Formula, Symmetry, Case, Method, Result
ThCu2Si2, I4/mmm, (116) surface, DFT-r2SCAN, surface energy 1.5 J/m2
Cu2Ti3Ta2O13, C2/c, -, r2SCAN+U, magnetic moment 0.0 μB/atom
Mo7Si15BPO48, P1, -, r2SCAN+U, density 3.73 g/cm³
Ca7Mg16BeF48, Pm, -, r2SCAN0, density 2.87 g/cm³; energy above competing phases 67 meV/atom
Sr3CaZrO6, R-3c, -, "an estimate of Ce³⁺'s light (PBEsol ΔSCF and a learned potential's force constants, scaled to measurement)", estimated energy of Ce³⁺'s 5d-4f emission 1.73 eV
TiGeO3, R-3, -, DFT-HSE06, calculated band gap 2.1 eV
Ni9Al6Si10, R-3m, -, DFT-r2SCAN, formation energy -0.5 eV/atom
RbZrTi4NbSi10As2, Pmm2, -, DFT-r2SCAN, magnetic moment 0.0 μB/atom
Li2CdSiSe4, P2_1, -, r2SCAN+rVV10, shear modulus 15 GPa; Young's modulus 39 GPa
Be2AsI, I-42d, -, DFT-r2SCAN, shear modulus 35 GPa; Young's modulus 84 GPa
(11-20) Mg24IrN15 surface, R-3, -, DFT-r2SCAN, surface energy 1.3 J/m2
Mo7Al6B28, P6/m, V(Al)^{0} center, DFT-r2SCAN, change of the net moment by a vacancy 0.00 μB
Ca8Cd2As2S7, R-3m, -, DFT-HSE06, calculated band gap 1.5 eV
Sr6CaZr(BO3)6, R-3, -, r2SCAN+rVV10, formation energy -3.2 eV/atom
Mg2CdZn2S5, Pmm2, -, DFT-r2SCAN, calculated band gap 2.6 eV
AuGe6P6, C2/m, -, DFT-r2SCAN, volume 22 Å³/atom